Computed values

| formula | space group | system | theory | result | experimental value |
|---|---|---|---|---|---|
| rock-salt mercuric oxide | - | relaxed from the rocksalt structure | PBEsol | atomic volume 14.2 A^3/atom | HgO (Imm2): volume = 16.13 Å³/atom (diffraction) |
| As₂Sn₂Te₅ | P-3m1 | P-3m1 site ordering, fraction of unlike pairs = 14% | r²SCAN+rVV10 | crystallographic density D_x 6.316 g cm⁻³; average nearest-neighbor distance 2.921 Å; lattice parameter a 4.224 Å; lattice parameter c 34.89 Å | - |
| L12 Ag₃In | - | +2.4% [110] uniaxial strain, lateral dimensions fixed | vdW-DF2 | near-Fermi-level density of states (DOS, window half-width ≈ 0.2 eV) 0.358 states/eV per atom; ⟨v_F⟩ 10.72 10⁵ m/s; strain energy E_s 1.706 meV/atom; axial stress under uniaxial loading (tensile positive) 1.129 GPa | - |
| laitakarite (Bi₄Se₃) | - | -2.4% uniaxial deformation along [0001] | PET-OMat-S+D3(BJ) (machine-learned potential) | atomic volume 29.7 A^3/atom | unstrained Bi4Se3 (R-3m): volume = 30.08 Å³/atom (diffraction) |